According to BEEF-vdW, W3TaB4 [Amm2, orthorhombic] (biaxially strained by +3% in the (100) plane) has a density of electronic states g(E) within roughly 0.2 eV on either side of the Fermi level of 0.357 states/eV per atom. At the PET-MAD-S 1.6 (machine-learned potential) level, KAg3HfTe4 [P-43m, cubic] shows a lowest q = 0 optical phonon frequency ν_opt (minus sign if imaginary) of 27.54 cm⁻¹. According to r²SCAN+D3(BJ)-ATM, C6H6N2OS2 [P21, monoclinic] (under 0.5 GPa) has an average volume per atom of 10.9 A^3/atom. When C6H6N2OS2 (P21) at ambient pressure is measured, the volume is 11.79 Å³/atom (203 K, diffraction). According to HSE06+D3(BJ), C8H6BrN3O2 [P-1, triclinic] has a computed Eg^dir of 4.008 eV. At the MN15 level, Ge4SPoTe2 [Fmm2, orthorhombic] (+2.4% (001) biaxial strain, out-of-plane dimension fixed) shows a computed electronic band gap of 1.94 eV. At the GGA-PBEsol level, Pb3Au2Hg2Sb4 [P-3m1, trigonal] (remark: doubtful: the average over energy may be far from the value at the Fermi level itself, and can even change the other way) shows a density of electronic states g(E) within roughly 0.4 eV on either side of the Fermi level of 0.354 states/eV per atom. At the MACE-MPA-0 (machine-learned potential) level, BaCdTiSe4 [P21/m, monoclinic] (biaxially strained by +2% in the (100) plane) (remark: doubtful: it relaxed to a cell whose proportions differ from the given one's by over 8%) shows a strain energy Es of 1.400 meV/atom and a mean in-plane normal stress in the tension-positive convention of 0.321 GPa. At the vdW-DF level, PbZrSi2O7 [C2, monoclinic] shows an electron effective mass of 1.20 m_e. At the GGA-PBEsol level, NiCo4Ge2 [R-3m, rhombohedral] shows a net magnetic moment μ of 0.28 Bohr magnetons per atom. At the r²SCAN+rVV10 level, 9R-ZnS [R3m] shows an average volume per atom of 19.4 A^3/atom. Experimentally, ZnS (8-layer polytype, P63mc) has a volume of 19.71 Å³/atom (diffraction). According to r²SCAN, Si3Ge5O16 [P1] (at 1.5 GPa) has a maximum distance from Si to its first-shell neighbors of 1.634 Å and a (V − V0)/V0 of -1.905 %. At the PET-OMat-S (machine-learned potential) level, PbSb2O6-type NiSb2O6 (under 4.5 GPa) shows an average volume per atom of 11.5 A^3/atom. According to B3PW91, HfSi5N8 [I-4] (+3% biaxial strain in the (001) plane) has a computed Eg^dir of 4.909 eV. At the r²SCAN level, β-Mg2Si (+0.8% [111] uniaxial strain) shows an a of 6.339 Å, a D_calc of 2.000 g/cc, a mean NN distance of 2.740 Å, a shortest bond length from Si to its first coordination sphere of 2.740 Å, a maximum distance from Si to its first-shell neighbors of 2.760 Å and an average transverse strain of -0.129 %. As measured, unstrained Mg2Si (antifluorite, Fm-3m) has a = 6.338 Å (298 K) and a density of 2 g/cm³. At the CHGNet 0.3.0 (machine-learned potential) level, CuAuLi8 [I41/a, tetragonal] (biaxially strained by -0.5% in the (001) plane) shows an average volume per atom of 16.1 A^3/atom. According to WC, CrPt6Tl [P4/mmm, tetragonal] has a density of electronic states g(E) within roughly 0.2 eV on either side of the Fermi level of 1.098 states/eV per atom, a spin polarization near EF of 45.97 %, a largest atomic spin magnetic moment of 2.297 Bohr magnetons, a magnetocrystalline anisotropy energy (positive for an easy axis) of -0.098 meV/atom, a K_MCA (> 0 for an easy axis) of -1.017 MJ/m³ and an orbital moment m_orb of the most strongly magnetic element of 0.151 Bohr magnetons. At the SevenNet-0 (machine-learned potential) level, K2Al2O2TeS [Pmm2] shows an E_f of -1.52 eV atom⁻¹. At the PBEsol+U level, CsRb2TcO4 [I-4] shows an average volume per atom of 21.8 A^3/atom. According to r²SCAN+rVV10, TaCo5 [C2/m] has an E_f of 0.00 eV atom⁻¹. At the r²SCAN level, NbNiAs [P-62m, hexagonal] shows a density of electronic states g(E) within roughly 0.2 eV on either side of the Fermi level of 0.591 states/eV per atom, an arithmetic mean of the Voigt and Reuss shear moduli of 68.95 GPa, a Hill-averaged Young's modulus of 185.3 GPa, a stiffness matrix element C11 of 291.0 GPa, a stiffness matrix element C12 of 125.4 GPa and a stiffness matrix element C13 of 176.4 GPa. According to PBEsol+DMFT, NaRhS2 [R-3m, rhombohedral] has a maximum PM-phase persistent d-shell moment of 0.000 Bohr magnetons and a max. d-shell μ_inst of 1.157 Bohr magnetons. According to PET-OMat-S (machine-learned potential), Zr6Al2PN [C2/m, monoclinic] has an E_f of -0.87 eV atom⁻¹. According to GGA-PBEsol, D019 Fe3Ge [P63/mmc, hexagonal] has a density of electronic states g(E) within roughly 0.2 eV on either side of the Fermi level of 0.721 states/eV per atom, a spin polarization near EF of -27.84 %, a largest atomic spin magnetic moment of 2.079 Bohr magnetons, a magnetocrystalline anisotropy energy (positive for an easy axis) of -0.010 meV/atom, a K_MCA (> 0 for an easy axis) of -0.140 MJ/m³ and an orbital moment m_orb of the most strongly magnetic element of 0.050 Bohr magnetons. Experimentally, Fe3Ge (P63/mmc) has an ordered moment of 2 μB (hexagonal kagome, Mn3Sn type, for Fe). According to r²SCAN, In3GaTe4 [Pmmm, orthorhombic] (-2.4% [010] uniaxial strain) has a density of electronic states g(E) within roughly 0.2 eV on either side of the Fermi level of 0.412 states/eV per atom, a strain energy Es of 4.224 meV/atom and a longitudinal stress in uniaxial tension (+) or compression (−) of -1.978 GPa.